Experiment gives AgCl (Fm-3m) a volume of 21.33 Å³/atom (diffraction). According to LDA, rock-salt AgCl (space group Fm3̄m) has a volume per atom of 19.2 A^3/atom.
When La3S4 (I-43d) is measured, the volume is 23.76 Å³/atom (diffraction). At the PBE0 level, Th3P4-type La₃S₄ shows a volume per atom of 23.6 A^3/atom.
In the lab, CrN (Fm-3m) shows a volume of 8.92 Å³/atom (diffraction). According to PBE+D3, rock-salt CrN has a volume per atom of 8.5 A^3/atom.
Measurements on Mo2S3 (P21/m) find a volume of 16.48 Å³/atom (diffraction). According to optB86b-vdW, Mo2S3 (space group P21/m) has a volume per atom of 16.4 A^3/atom.